Calculated properties

Formula; Space group; Case; Method; Remark; Mean atomic volume [A^3/atom]; experimental value
Ta2MnS2Se4; P3m1, No. 156; -; r2SCAN+rVV10; doubtful: the cells may be in different spin or electronic states, so their differences needn't come from the stated change; 21.7; -
ZnP2; R3m, No. 160; +0.5% biaxial strain parallel to (11-20); DFT-PBEsol; -; 15.5; unstrained ZnP2 (P41212): volume = 19.99 Å³/atom (diffraction)
MgY2; I4/mmm, No. 139; -; SevenNet-0 (machine-learned potential); -; 29.4; -
Hf2Nb3AlN6; Amm2, No. 38; -; DFT-PBEsol; -; 10.5; -
AlTi2C; Cmmm; -; DFT-r2SCAN; -; 14.1; -
TiIr2Ga; I4/mmm, No. 139; -2% uniaxial deformation along [001]; DFT-HSE06; -; 14.1; -
ordered RhCoHgAl0.75Ga0.25; P-43m, No. 215; under 1.5 GPa; PET-OMat-S (machine-learned potential); -; 14.7; -
Nb2Co7; C2/m, No. 12; under 10 GPa; DFT-PBEsol; -; 11.2; -
YbScRh2Te2; P-4m2; +0.5% biaxial strain in the (001) plane; DFT-PBEsol; -; 21.1; -
InSbSTe2; Cm; -; DFT-PBEsol; -; 27.8; -
BaAg4Sn; F-43m, No. 216; -; PET-OMat-S (machine-learned potential); -; 23.5; -
Ta2V2CrRh; P-1, No. 2; -; r2SCAN+rVV10; -; 14.6; -
rock-salt NiO; -; +1.6% biaxial strain parallel to (001); DFT (LDA); "not the ground state; doubtful"; 8.4; unstrained NiO (Fm-3m): volume = 9.11 Å³/atom (diffraction)
Nb3Si2; P4/mbm; at 10 GPa; DFT-PBEsol; -; 14.9; -
NiAs-type ScTe; -; -; DFT-PBEsol; -; 24.5; -
Ga2B3N5; Cm, No. 8; -0.75% biaxial strain parallel to (010); DFT-HSE06; -; 7.7; -